Simulation summary

Formula & Space group & System & Theory & Remark & Result & measured \\
\hline
AlMn2B2 MAB phase & - & - & DFT-r2SCAN & doubtful: it includes the strain energy of another functional's geometry & formation energy from the elements -0.36 eV/atom & - \\
Ga5Mg & P-6m2, #187 & - & revTPSS & - & V/N 18.1 Å³ per atom & - \\
Sc2O3 & R-3c, #167 & - & DFT-r2SCAN & - & formation energy from the elements -3.84 eV/atom & Sc2O3 (Ia-3): formation enthalpy -1908 kJ/mol (298 K, Kubaschewski thermochemical tables) \\
In2GaAsSb2 & P3m1 & at 1.5 GPa & PET-OMat-S+D3(BJ) (machine-learned potential) & without LO-TO splitting & highest Γ-point phonon frequency 218 1/cm & - \\
GaBiO3 & P63/mmc, #194 & - & LAK & - & conduction-band effective mass 0.34 m₀ & - \\
RuCrCN & P63mc & - & SevenNet-l3i5 (machine-learned potential) & - & minimum optical phonon frequency ω_min at the Γ point (imaginary modes negative) -76.75 1/cm & - \\
GaInNSb & Pmm2, #25 & - & MACE-MPA-0 (machine-learned potential) & doubtful: it relaxed to a cell whose proportions differ from the given one's by over 8% & V/N 21.5 Å³ per atom & - \\
Al2GaInSb4 & Pm, #6 & - & DFT-PBE & - & average nearest-neighbor distance at the 4-coordinate Sb site 2.741 Å & - \\
TaScBa2O6 & Pmm2, #25 & biaxial ε_∥ = -1%, (010) plane & B3LYP & - & calculated minimum direct band gap 2.857 eV & unstrained TaScBa2O6 (Fm-3m): band gap 4.66 eV (powder, diffuse reflectance) \\
AlBNSb & P-6m2 & - & PET-MAD-S 1.6+D3(BJ) (machine-learned potential) & - & minimum optical phonon frequency ω_min at the Γ point (imaginary modes negative) -177.8 1/cm & - \\
LiSbO3 & R-3, #148 & with the lattice vectors of LiBiO3 & DFT-PBEsol & without LO-TO splitting & highest Γ-point phonon frequency 589 1/cm & - \\
Sn3SiO8 & P3m1 & - & DFT-PBE & - & V/N 25.8 Å³ per atom & - \\